Calculated properties

MACE-MPA-0 (machine-learned potential) predicts that In4GaAlAs6 (P3m1, trigonal) has an E_f of -0.28 eV atom⁻¹.
r2SCAN meta-GGA gives SnGe3 (P-6m2, hexagonal) an E_f of 0.06 eV atom⁻¹.
revPBE gives PbSrZrSnO6 (P4/mmm) (remark: doubtful: it includes the strain energy of another functional's geometry) an E_f of -2.14 eV atom⁻¹.
DFT-LDA gives B2 PdIn an E_f of -0.54 eV atom⁻¹. In experiments on PdIn (Pm-3m), the formation enthalpy is -122.8 kJ/mol, or -0.6364 eV/atom (powder, 320 K, liquid-tin solution calorimetry).